Simulation summary

* Ti6GaAs (space group P-6m2), -2% (0001) biaxial strain: LDA calculated Eg 0.00 eV
* Cs4AlNbBr12 (space group R-3m): HSE06@PBE calculated Eg^dir 1.742 eV
* Zr2SiGeO8 (space group Pmmm): PBE (remark: doubtful: it includes the strain energy of another functional's geometry) formation energy per atom -2.48 eV per atom
* Al2SnO5 (space group Cmcm), -0.8% biaxial strain in the (001) plane: PBEsol strain energy Es 1.397 meV/atom, mean in-plane stress σ∥ (positive = tensile) -2.434 GPa
* In2Ga3Sb5 (space group Imm2), -1.2% uniaxial strain along [100]: r2SCAN maximum first-shell bond length around gallium 2.683 Å, mean strain normal to the load axis 0.289 %
* Mn5FeSn2 (space group Amm2), +1.2% (010) biaxial strain: PBE unit-cell parameter a 4.353 Å, cell length b 5.406 Å, unit-cell edge length c 9.529 Å, density 8.413 g/cm³, average nearest-neighbour interatomic distance 2.516 Å, minimum first-shell distance around Fe 2.442 Å
* WCo3Si8 (space group Cmmm): GFN1-xTB (tight binding) (remark: doubtful: it relaxed to a cell whose proportions differ from the given one's by over 8%; without LO-TO splitting) maximum zone-center phonon frequency (no LO-TO splitting) 404 cm-1
* Li4Zr2SiGeO10 (space group P-4m2): MACE-MPA-0 (machine-learned potential) formation energy per atom -2.70 eV per atom
* WMoSe4 (space group P-6m2), +3% (0001) biaxial strain: GW (G0W0@PBEsol) calculated Eg 0.99 eV; vs expt.: Mo0.5W0.5Se2 (monolayer, P63/mmc): optical gap 1.57 eV (monolayer, 300 K, photoluminescence)
* ZrTiH2 (space group Pmmm), +1% biaxial strain in the (010) plane: PBEsol average DOS within approximately ±0.2 eV of the Fermi level 0.574 states/eV per atom, ⟨vF⟩ 2.857 10⁵ m/s, strain energy Es 1.591 meV/atom, mean in-plane stress σ∥ (positive = tensile) 2.297 GPa
* TaNbVN3 (space group P3m1), external pressure of 8 GPa: r2SCAN average DOS within approximately ±0.4 eV of the Fermi level 0.262 states/eV per atom
* Mn2GaAl2Ge (space group P4mm), -0.8% (001) biaxial strain: LDA average DOS within approximately ±0.2 eV of the Fermi level 0.341 states/eV per atom, spin polarisation in the vicinity of the Fermi level -3.78 %, highest spin moment of any atom 2.232 μ_B
* regular Heusler Fe2CoGa: PBE net magnetization 1.52 Bohr magnetons per atom; vs expt.: saturation moment per atom 1.27 μB (L2_1)
* HfSn3O8 (space group C222), -2.25% (001) biaxial strain: r2SCAN maximum first-shell bond length around hafnium 2.092 Å, relative change in the (001) interplanar spacing 2.661 %
* Ag2PdAl (space group P3m1), at 2.5 GPa: LDA (VWN) (remark: doubtful) ⟨vF⟩ 8.700 10⁵ m/s
* HfZrTi2O8 (space group Pmm2), +3.6% [001] uniaxial strain, lateral dimensions fixed: PBEsol average nearest-neighbour interatomic distance 2.000 Å, minimum first-shell distance around O 1.959 Å, maximum first-shell bond length around oxygen 2.224 Å
* tetragonal Mo5Si3 (space group I4/mcm), +0.5% biaxial strain in the (001) plane: PBE average DOS within approximately ±0.4 eV of the Fermi level 0.659 states/eV per atom, strain energy Es 1.010 meV/atom, mean in-plane stress σ∥ (positive = tensile) 2.423 GPa
* cubic RbPbI3 (space group Pm-3m): PBE lowest zone-center optical phonon frequency (negative if imaginary) -29.96 cm-1, linear birefringence (e-ray index minus o-ray index) 0.000
* beta′-ZnAu: PBEsol density 14.21 g/cm³, average nearest-neighbour interatomic distance 2.710 Å, unit-cell parameter a 3.129 Å, avg. NN distance at the Zn site (8 neighbors) 2.710 Å; vs expt.: a = 3.157 Å (CsCl type)
* PtPdSi (space group Pm): PBEsol cell volume per atom 14.1 A^3/atom
* MnFeNi2 (space group Pmmm), -2% (001) biaxial strain: PET-OMat-S (machine-learned potential) (remark: doubtful: it relaxed to a cell whose proportions differ from the given one's by over 8%) cell volume per atom 11.5 A^3/atom
* HfTi6C7 (space group R-3m), external pressure of 12 GPa: LAK cell volume per atom 10.3 A^3/atom
* Pt4Au3 (space group R3m): PET-OMat-S (machine-learned potential) lowest zone-center optical phonon frequency (negative if imaginary) 18.27 cm-1
* LaScTa2O8 (space group Cm), uniaxially strained by -0.75% along [001]: SevenNet-0 (machine-learned potential) strain energy Es 0.317 meV/atom, stress along the uniaxial loading direction (positive for tension) -0.974 GPa
* PdNi (space group P-6m2), +2.25% (10-10) biaxial strain: LDA net magnetization 0.50 Bohr magnetons per atom
* GaAl2P3 (space group P3m1): GFN1-xTB (tight binding) polycrystalline shear modulus in the Voigt-Reuss-Hill approximation 36.34 GPa, VRH Young's modulus 92.11 GPa, elastic stiffness c11 121.3 GPa, elastic stiffness c12 42.43 GPa, elastic stiffness c13 34.67 GPa, elastic stiffness c33 127.2 GPa
* SnSiO4 (space group I41md): r2SCAN hole eff. mass (directional harmonic avg.) 1.457 m_0
* RuCo2NiSi8 (space group C2/m): PBEsol cell volume per atom 13.2 A^3/atom
* InGaAlN3 (space group Cc): PBE effective mass of electrons 0.18 m_0
* Fe3PtNi8 (space group Pmmm): PBEsol formation energy per atom -0.10 eV per atom
* HfSiC2 (space group R3m): PET-OMAD-S+D3(BJ) (machine-learned potential) elastic stiffness c44 19.60 GPa, polycrystalline Poisson's ratio ν (Hill average) 0.359
* strontium hydride chloride (SrHCl) (space group P4/nmm): HSE06@PBE calculated Eg 5.11 eV